Calculated properties

* Na₂BaCuGaSi₃ (Pmn2₁): HSE06 theoretical E_gap 0.00 eV
* Hf₃P₂S₂ (Cmmm): PBEsol theoretical E_gap 0.00 eV
* Sr₁₅Ti₁₆N₃₂ (P4mm): PBEsol theoretical E_gap 0.00 eV
* CdI2-type hafnium disulfide: an optimally tuned hybrid with spin-orbit coupling theoretical E_gap 2.23 eV [measured: band gap = 2.02 eV (300 K, transmittance and thermoreflectance)]
* MgAl₆SiP₈ (Pm): HSE06 theoretical E_gap 2.55 eV
* InTi₄S₈ (R3̄m): r²SCAN theoretical E_gap 0.00 eV
* Y₇Sc₄SbN₁₂ (P3m1): r2SCANh theoretical E_gap 0.48 eV
* GeB₂O₄ (Pna2₁): HSE06 theoretical E_gap 4.75 eV
* Zn2H2O (I-4m2): an optimally tuned hybrid with spin-orbit coupling theoretical E_gap 4.20 eV
* RbScF₄ (Cmc2₁): HSE06 theoretical E_gap 8.70 eV
* ordered AgBiSe₀.₅S₁.₅ (Imm2): r2SCAN+rVV10 theoretical E_gap 0.19 eV
* Tl2CdTe4 (I-4): HSE06 theoretical E_gap 0.70 eV
* TaW₂MoTcO₁₅ (P1̄): HSE06 theoretical E_gap 2.62 eV
* CsSn₂Br₅ (I4/mcm): r2SCAN+rVV10 theoretical E_gap 2.61 eV [measured: optical gap = 3.3 eV (powder, diffuse reflectance)]
* ordered BeTe₀.₂₅Se₀.₇₅ (R3m): r2SCAN+rVV10 theoretical E_gap 1.91 eV
* Cs7SbTe2 (Immm): r2SCAN+rVV10 theoretical E_gap 0.65 eV
* Zr8Ru7OsTe8 (F-43m): r²SCAN theoretical E_gap 1.21 eV
* CaBi₂O₆ (P3̄1m): DD-r2SCANH with spin-orbit coupling theoretical E_gap 3.54 eV
* tetragonal CsN3 (I4/mcm): HSE06 theoretical E_gap 5.44 eV
* hcp silver: r²SCAN theoretical E_gap 0.00 eV [measured: Ag (Fm-3m): band gap = 0 eV (a metal, no gap)]
* In₃SbSe₆ (C2/m): HSE06 with spin-orbit coupling theoretical E_gap 0.43 eV
* PbGd15O24 (P1): HSE06 theoretical E_gap 2.56 eV
* SrY2PO2N3 (Fmm2): r²SCAN theoretical E_gap 2.03 eV
* lead dioxide (P4/nmm): HSE06 with spin-orbit coupling theoretical E_gap 1.97 eV [measured: PbO2 (β, P42/mnm): optical gap = 1.7 eV]
* β-SnS (Cmcm): r2SCAN+rVV10 theoretical E_gap 0.30 eV [measured: SnS (Pnma): band gap = 1.08 eV (300 K, optical absorption)]
* Mg₁₁As₄Se₅ (I4̄m2): HSE06 theoretical E_gap 2.20 eV
* Sc₂GeTe (Cmcm): r²SCAN theoretical E_gap 0.00 eV
* GdAgHg₂Cd₁₂S₁₆ (I4̄2m): HSE06 theoretical E_gap 1.70 eV
* Hf₁₂Re₅Os₄Au₅ (P4/mmm): r²SCAN theoretical E_gap 0.00 eV
* LiMg₅NiScO₈ (P4/mmm): r2SCAN+U theoretical E_gap 3.93 eV
* Gd₂Bi₄O₉ (I4/m): HSE06 theoretical E_gap 2.98 eV
* thorium germanate (I4₁/amd): r²SCAN theoretical E_gap 4.71 eV